Computed values

With GGA-PBEsol, we obtain for Zr2SnB (R-3m, rhombohedral) a DOS within ~0.2 eV of EF of 0.308 states/eV per atom. With GGA-PBEsol, we obtain for anti-CdCl2-type Cs2O a minimum optical phonon frequency ω_min at the Γ point (imaginary modes negative) of 51.21 cm-1, a mean electronic dielectric constant ε∞ of 4.667 and a zero-frequency electronic refractive index (directional average) of 2.160. Calculations on AgAlSTe (C2, monoclinic) (ordered I212121 structure) with HSE06@PBE yield a calculated VBM–CBM gap of 1.9 eV. Calculations on LaIrGaSi (Cmcm, orthorhombic) with rev-vdW-DF2 yield a formation enthalpy of -0.8 eV atom⁻¹. Calculations on Ti2SiCrC4 (P3m1, trigonal) with HSE yield a magnetic moment of 0.2 μB per atom. Calculations on MnP-type WP with r²SCAN yield a unit-cell parameter a of 5.739 Å, a b-axis length of 3.270 Å, a lattice constant c of 6.206 Å, a ρ_calc of 12.25 g/cm³, an average nearest-neighbor distance ⟨dNN⟩ of 2.462 Å and a min. W–1NN distance of 2.462 Å. Measurements on it find a = 5.722, b = 3.243, c = 6.211 Å (MnP-type orthorhombic, 300 K, Pnma setting, powder X-ray diffraction, on the paper's own axes) and a density of 12.06 g/cm³ (MnP type, direct density measurement). Calculations on YbPt5 (Cm, monoclinic) with PBEsol+SOC yield a DOS within ~0.4 eV of EF of 0.923 states/eV per atom. With MS1, we obtain for USb2 (P4/nmm) (remark: doubtful: the cells may be in different spin or electronic states, so their differences needn't come from the stated change) a volume of 26 Å3/atom. As measured, USb2 (P4/nmm) has a volume of 26.59 Å³/atom (diffraction). Calculations on Ca2TeF2 (P-3m1, trigonal) ((11-20)-plane biaxial strain: -1.5%) with LDA yield a volume of 19 Å3/atom. With WC, we obtain for Zr3Sc3Rh4In6 (Amm2, orthorhombic) (at 16 gigapascals) a DOS within ~0.4 eV of EF of 0.550 states/eV per atom. Calculations on SiSn (I-4, tetragonal) ((001)-plane biaxial strain: -1.6%) with HSE yield an out-of-plane strain normal to (001) of 1.280 %. With SCAN, we obtain for Al5PSb4 (I-4, tetragonal) (at 4.5 gigapascals) a volume of 26 Å3/atom. Calculations on Ni2Pd4Cu3In3 (P3m1) (at 6 GPa) with r²SCAN yield a unit-cell parameter a of 4.313 Å, a lattice constant c of 10.56 Å, a ρ_calc of 10.52 g/cm³, an average nearest-neighbor distance ⟨dNN⟩ of 2.556 Å, a min. Pd–1NN distance of 2.549 Å and a longest Pd–neighbour distance in the first coordination sphere of 3.195 Å. With r²SCAN, we obtain for HfO (P-62m, hexagonal) a volume of 12 Å3/atom. With HSE, we obtain for C10H24N2NiO6 (C2, monoclinic) (at 3 gigapascals) a magnetic moment of 0.0 μB per atom. With TPSS, we obtain for Sc4IrCo (P4/mmm, tetragonal) a formation enthalpy of -0.4 eV atom⁻¹.